{"compound": "Cu2ZnSnO4", "space_group": "No. 164", "system": "-1.6% (0001) biaxial strain", "method": "rigid-ion Morse (force field)", "strain energy per atom [meV/atom]": 4.960, "mean in-plane normal stress in the tension-positive convention [GPa]": -3.891}
{"compound": "WC-type hafnium nitride", "method": "vdW-DF-cx", "volume per atom [Å3/atom]": 11.7, "measured": "HfN (Fm-3m): volume 11.53 Å³/atom (diffraction)"}
{"compound": "Te2SO9", "space_group": "Cmmm", "system": "at 4 GPa", "method": "DFT-r2SCAN", "volume per atom [Å3/atom]": 12.4}
{"compound": "BiMnO2S", "space_group": "No. 99", "method": "DFT-PBE", "formation energy from the elements [eV atom⁻¹]": -1.12}
{"compound": "Cr2Tl", "space_group": "No. 139", "system": "+1.5% (001) biaxial strain", "method": "PET-MAD-S 1.6 (machine-learned potential)", "lowest optical phonon frequency at Γ (imaginary shown as negative) [1/cm]": 83.28}
{"compound": "gallium selenide (GaSe)", "system": "sheet, +0.75% equibiaxial in-plane strain", "method": "DFT-PBEsol", "ionization potential (IP) [eV]": 5.81}
{"compound": "BiInS3", "system": "sheet", "method": "HSE06+D4", "remark": "doubtful", "ionization potential (IP) [eV]": 6.65}
{"compound": "Na2H3CO4F", "space_group": "P21/m", "system": "+2% biaxial strain in the (010) plane, other dimensions held", "method": "HSE06@PBE", "theoretical band-gap energy [eV]": 6.99}